Calculated properties

## WMo2ReSe8, isolated sheet
GGA-PBEsol results
density of states within about 0.2 eV of the Fermi level: 0.409 states/eV per atom

## Sn2Pb3Si3 [P3m1, trigonal]
DFT-LDA results
density of states within about 0.2 eV of the Fermi level: 0.148 states/eV per atom

## ZrPbS2Se2, sheet
GGA-PBEsol results
density of states within about 0.2 eV of the Fermi level: 0.229 states/eV per atom

## Ni3PdGe4 [Pm, monoclinic]
GGA-PBEsol results
density of states within about 0.2 eV of the Fermi level: 0.320 states/eV per atom

## TmN [Fm-3m]
DFT-LDA results
density of states within about 0.2 eV of the Fermi level: 3.785 states/eV per atom
mean Fermi velocity: 0.563 10⁵ m/s
spin polarisation near the Fermi level: -98.18 %
largest spin moment on one atom: 1.758 μB

## HfTiGe2 [Pmma, orthorhombic], -3.6% uniaxial strain along [001]
GGA-PBE results
density of states within about 0.2 eV of the Fermi level: 0.481 states/eV per atom

## TaWCo6 [P-6m2, hexagonal], -2% uniaxial strain along [0001]
GGA-PBE results
density of states within about 0.2 eV of the Fermi level: 0.899 states/eV per atom

## LaSc [P4/mmm, tetragonal]
GGA-PBEsol results
density of states within about 0.2 eV of the Fermi level: 1.084 states/eV per atom
mean Fermi velocity: 3.949 10⁵ m/s

## Zn2GaSi [Fm-3m, cubic], at 8 GPa
DFT-LDA results
remark: doubtful: the k-mesh, or the interpolation on it, may be too coarse
density of states within about 0.2 eV of the Fermi level: 0.406 states/eV per atom
mean Fermi velocity: 11.10 10⁵ m/s

## In2PSb [R3m, rhombohedral], +1% biaxial strain in the (0001) plane
r²SCAN results
density of states within about 0.2 eV of the Fermi level: 0.033 states/eV per atom

## Ag2MnSn [Fm-3m, cubic], on the lattice of Ni2MnSn
TPSS results
density of states within about 0.2 eV of the Fermi level: 0.393 states/eV per atom
mean Fermi velocity: 6.278 10⁵ m/s
spin polarisation near the Fermi level: -36.20 %
largest spin moment on one atom: 3.407 μB

## Ti3Se5S, sheet
GGA-PBE results
density of states within about 0.2 eV of the Fermi level: 0.252 states/eV per atom

## cubic Laves phase LuFe2, no spin
GGA-PBE results
density of states within about 0.2 eV of the Fermi level: 2.124 states/eV per atom
energy relative to the ferromagnetic start: 233.4 meV per Fe atom

## Ge2As2O5 [P-3m1]
r²SCAN results
remark: doubtful
density of states within about 0.2 eV of the Fermi level: 0.050 states/eV per atom

## rock-salt YP
DFT-LDA results
density of states within about 0.2 eV of the Fermi level: 0.118 states/eV per atom

## TiBi2AlO6 [R-3, rhombohedral]
r²SCAN results
density of states within about 0.2 eV of the Fermi level: 0.308 states/eV per atom

## NiAg [R-3m]
rev-vdW-DF2 results
density of states within about 0.2 eV of the Fermi level: 0.967 states/eV per atom
mean Fermi velocity: 3.281 10⁵ m/s
spin polarisation near the Fermi level: -47.40 %
largest spin moment on one atom: 0.291 μB

## PtMoCSn [P3m1], at 12 GPa
GGA-PBE results
density of states within about 0.2 eV of the Fermi level: 0.652 states/eV per atom

## CoVO4 [Cmmm, orthorhombic]
GGA-PBE results
density of states within about 0.2 eV of the Fermi level: 0.463 states/eV per atom

## La2Y2Si3 [P-6m2, hexagonal], at 4.5 GPa
r²SCAN results
density of states within about 0.2 eV of the Fermi level: 0.860 states/eV per atom

## Na3Sb [Pmm2, orthorhombic]
r²SCAN results
remark: doubtful
density of states within about 0.2 eV of the Fermi level: 0.217 states/eV per atom
mean Fermi velocity: 7.014 10⁵ m/s

## TaWSe4, isolated sheet
r²SCAN results
density of states within about 0.2 eV of the Fermi level: 0.484 states/eV per atom

## ThPt2Ge2 [P4/nmm, tetragonal]
GGA-PBEsol results
density of states within about 0.2 eV of the Fermi level: 0.393 states/eV per atom

## Li3Hg [Fm-3m, cubic]
PBE+D3(BJ) results
density of states within about 0.2 eV of the Fermi level: 0.394 states/eV per atom
mean Fermi velocity: 8.221 10⁵ m/s

## L10 NiPt
LDA (VWN) results
density of states within about 0.2 eV of the Fermi level: 1.661 states/eV per atom
mean Fermi velocity: 3.031 10⁵ m/s
spin polarisation near the Fermi level: -47.29 %
largest spin moment on one atom: 0.707 μB
experiment: Ni0.5Pt0.5 (alloy, Fm-3m): ordered moment 0.28 μB (for Ni, magnetic diffuse neutron scattering)

## HfNi4Sn [F-43m], +1% biaxial strain in the (001) plane
GGA-PBEsol results
density of states within about 0.2 eV of the Fermi level: 0.878 states/eV per atom
energy relative to the unstrained cell: 1.926 meV/atom
mean in-plane stress, positive in tension: 2.418 GPa

## LuAsSe2Te2 [P-6m2, hexagonal], on the lattice of ScAsSe2Te2
GGA-PBE results
remark: doubtful
density of states within about 0.2 eV of the Fermi level: 0.713 states/eV per atom

## L21 Ru2FeSn, +2.4% biaxial strain in the (001) plane
GGA-PBEsol results
density of states within about 0.2 eV of the Fermi level: 0.682 states/eV per atom
mean Fermi velocity: 3.312 10⁵ m/s
spin polarisation near the Fermi level: 50.49 %
largest spin moment on one atom: 3.083 μB
energy relative to the unstrained cell: 15.07 meV/atom
mean in-plane stress, positive in tension: 7.013 GPa
experiment: Ru2FeSn (Fm-3m): ordered moment 3.16 μB (for Fe, at 15 K, by neutron diffraction, on a powder)

## MoNbSe4 [P-6m2, hexagonal], +1.6% biaxial strain in the (0001) plane, other dimensions held
PBE+D3(BJ) results
density of states within about 0.2 eV of the Fermi level: 0.477 states/eV per atom
energy relative to the unstrained cell: 6.128 meV/atom
mean in-plane stress, positive in tension: 3.142 GPa

## ZrWMo2N4 [P2/m, monoclinic], -1.5% uniaxial strain along [010]
GGA-PBE results
density of states within about 0.2 eV of the Fermi level: 0.451 states/eV per atom

## Nb2CSi [Pmmn, orthorhombic], at 4 GPa
PW91 results
density of states within about 0.2 eV of the Fermi level: 0.546 states/eV per atom

## WReS4 [P-6m2, hexagonal], at 2 GPa
DFT-LDA results
density of states within about 0.2 eV of the Fermi level: 0.566 states/eV per atom
largest spin moment on one atom: 0.000 μB